compound	space group	system	theory	result	observed
ordered Sn₀.₅Ge₀.₅S₂	I4̄	-	HSE06	theoretical smallest direct gap 3.332 eV	-
AlB₄N₅	Imm2	at a pressure of 12 GPa	GFN1-xTB (tight binding)	theoretical smallest direct gap 3.105 eV	-
MgZnSe2	R3m	-	PBEsol	theoretical smallest direct gap 1.566 eV	-
chalcopyrite silver aluminium selenide	-	at a pressure of 1 GPa	HSE06	theoretical smallest direct gap 2.361 eV	AgAlSe2 (I-42d) at ambient pressure: band gap 2.55 eV
ordered Hg₀.₂Zn₀.₈Te	R3m	-	DD-r2SCANH	theoretical smallest direct gap 1.430 eV	-
HfSnO₄	C2/c	+1.5% (100) biaxial strain	HSE06	theoretical smallest direct gap 4.791 eV	-
ordered In₀.₂₅Ga₀.₅Al₀.₂₅Sb	P4̄2m	-	DD-r2SCANH	theoretical smallest direct gap 0.801 eV	-
RbKCaSnO₄	P2/m	+3% (001) biaxial strain	HSE06	theoretical smallest direct gap 3.550 eV	-
C₂Cl₄S₂	P2₁/c	-	evGW0@PBEsol	theoretical smallest direct gap 5.605 eV	-
NaAlAsH	P6₃mc	at a pressure of 9 GPa	HLE16	theoretical smallest direct gap 3.125 eV	-
copper(I) nitride	Pm3̄m	+0.75% (001) biaxial strain	HISS	theoretical smallest direct gap 2.049 eV; energy relative to the unstrained cell 1.348 meV/atom; mean in-plane stress, positive in tension 2.048 GPa	Cu3N (Pm-3m): smallest direct gap 2.15 eV (film, direct, activated reactive evaporation)
Ba₆Te₂S₃Se	C2	-	PBE0-1/3	theoretical smallest direct gap 3.969 eV	-